Simulation summary

Q: What does PBE+D3(BJ) give for Bi2Te3 (R-3m) (+0.8% biaxial strain in the (0001) plane)?
A: The V/N is 33.9 Å³/atom.
In the lab, unstrained Bi2Te3 (R-3m) shows a volume of 33.95 Å³/atom (diffraction).

Task: estimate the SevenNet-l3i5 (machine-learned potential) result for MnFe2Ni2 (I4mm) (uniaxial [001] strain of +1%).
Answer: V/N 10.7 Å³/atom